Crystal, Symmetry, Functional, Mean atomic volume [Å^3/atom], measured
δ-GaSe, P63mc, r2SCAN+rVV10, 24.6, volume 24.41 Å³/atom (diffraction)
fluorite-type MgF₂, Fm-3m, DFT-r2SCAN, 9.9, MgF2 (P42/mnm): volume 10.73 Å³/atom (diffraction)
BiBaRb, Pnma, DFT-HSE06, 45.9, -
Be₃Ir, Fm-3m, DFT-r2SCAN, 9.7, -
TiMgK₂O₄, P2/m, DFT-HSE06, 12.4, -
Sn₃PtBa, I4mm, DFT-r2SCAN, 27.1, -
PdLi₂H₂, I4/mmm, DFT-r2SCAN, 9.8, -
AlPtSe, P2₁/c, DFT-r2SCAN, 18.7, -
IrTcHf₂, Fm-3m, DFT-r2SCAN, 17.1, -
Ca₂SbN₃, C2/m, DFT-r2SCAN, 13.4, -
Tl3(BH4)Cl2, P3m1, vdW-DF-cx, 20.4, -
ordered K₀.₅Na₀.₅SnBr₃, R3, DFT-r2SCAN, 36.9, -
B2 PdZr, -, DFT-PBE, 18.8, -
Li2PdZn, Fm-3m, DFT-r2SCAN, 13.3, -
CuScAsP, P4/nmm, r2SCAN+rVV10, 15.8, -
Pb5Bi2O4F8, I4/mmm, r2SCAN+rVV10, 16.9, -
In2(CN2)3, C2/m, r2SCAN+rVV10, 13.8, -
Zr₂TlKTe₄, R-3m, DFT-r2SCAN, 31.5, -
Pt₂MgSr₃, P2₁/m, r2SCAN+rVV10, 27.1, -
AlCs₂H₅, P4/mmm, B3LYP, 20.9, -
CoTa, Pmma, DFT-PBE, 14.3, -
TmAl3, Pm-3m, DFT-r2SCAN, 18.4, -
PaBiO₄, P4/nmm, DFT-r2SCAN, 13.9, -
Cu₃RbBr₂Cl₂, C2, r2SCAN+rVV10, 25.5, -
LiBiSb2, P4/mmm, DFT-PBEsol, 26.0, -
SnAlCa, P3m1, DFT-r2SCAN, 26.6, -
ZrP₂, Pnma, DFT-r2SCAN, 16.8, volume 16.69 Å³/atom (diffraction)
MgInCl3, R-3, vdW-DF3-opt2, 27.3, -
SrGeSeS, P21, r2SCAN+rVV10, 24.6, -
GaKSbH, P3m1, DFT-r2SCAN, 24.6, -
Ru₃NbH, Pm-3m, DFT-r2SCAN, 12.0, -
CuNa₂CsO₂, Pnnm, DFT-r2SCAN, 18.8, -